DFT results

1. YSc₃In₃N₇ (yttrium scandium indium nitride) [I4mm]: PET-OMat-S (machine-learned potential) single-crystal elastic constant C44 120.3 GPa
2. C1 Hf1 N2 Ti2 [P3m1]: PET-OMat-S (machine-learned potential) single-crystal elastic constant C44 171.8 GPa
3. As1 Br4 Li1 [R-3m]: PET-MAD-S 1.6+D3(BJ) (machine-learned potential) single-crystal elastic constant C44 20.16 GPa
4. Sc₂ZnPb intermetallic [P4/mmm]: PET-OMat-S (machine-learned potential) single-crystal elastic constant C44 37.73 GPa, Hill-averaged Poisson ratio 0.365
5. ZnTlGaO₄ (zinc thallium gallium oxide) [R3m]: SevenNet-l3i5+D3(BJ) (machine-learned potential) single-crystal elastic constant C44 44.41 GPa, Hill-averaged Poisson ratio 0.369, longitudinal sound speed in the polycrystalline material 5.177 km/s, shear sound speed (polycrystalline) 2.359 km/s, θD from the mean sound velocity 340.4 K
6. As3 C3 Mo1 Nb5 [P3m1]: PET-MAD-S 1.6 (machine-learned potential) single-crystal elastic constant C44 104.6 GPa, Hill-averaged Poisson ratio 0.296, longitudinal sound speed in the polycrystalline material 6.358 km/s, shear sound speed (polycrystalline) 3.424 km/s, θD from the mean sound velocity 471.2 K
7. Cr₂WMoN₄ (chromium tungsten molybdenum nitride) [P3m1]: SevenNet-l3i5 (machine-learned potential) single-crystal elastic constant C44 46.66 GPa, Hill-averaged Poisson ratio 0.368, longitudinal sound speed in the polycrystalline material 6.817 km/s, shear sound speed (polycrystalline) 3.114 km/s, θD from the mean sound velocity 495.9 K
8. Ag1 Bi1 I1 P1 [R3m]: PBE+D3(BJ) (remark: doubtful) single-crystal elastic constant C44 6.89 GPa, Hill-averaged Poisson ratio 0.403, longitudinal sound speed in the polycrystalline material 2.961 km/s, shear sound speed (polycrystalline) 1.194 km/s, θD from the mean sound velocity 135.8 K
9. As1 Cl2 Ge1 K1 [P-6m2]: PET-OMat-S (machine-learned potential) single-crystal elastic constant C44 4.88 GPa
10. Rh [Fm-3m]: GGA-PBEsol single-crystal elastic constant C44 213.3 GPa, Hill-averaged Poisson ratio 0.253, longitudinal sound speed in the polycrystalline material 6.475 km/s, shear sound speed (polycrystalline) 3.722 km/s, θD from the mean sound velocity 516.9 K [lab value: C44 = 184.1 GPa (single crystal, 300 K), Poisson's ratio = 0.26 (fcc, 293 K), longitudinal speed of sound = 6194 m/s (fcc), transverse speed of sound = 3470 m/s, Debye temperature = 480 K (fcc)]
11. ZrMoN₂ (zirconium molybdenum nitride) [P-6m2]: PET-MAD-S 1.6 (machine-learned potential) single-crystal elastic constant C44 142.8 GPa
12. O2 S1 Sn1 Ti1 [P4/mmm]: SevenNet-0 (machine-learned potential) single-crystal elastic constant C44 34.42 GPa, Hill-averaged Poisson ratio 0.270, longitudinal sound speed in the polycrystalline material 6.267 km/s, shear sound speed (polycrystalline) 3.518 km/s, θD from the mean sound velocity 472.9 K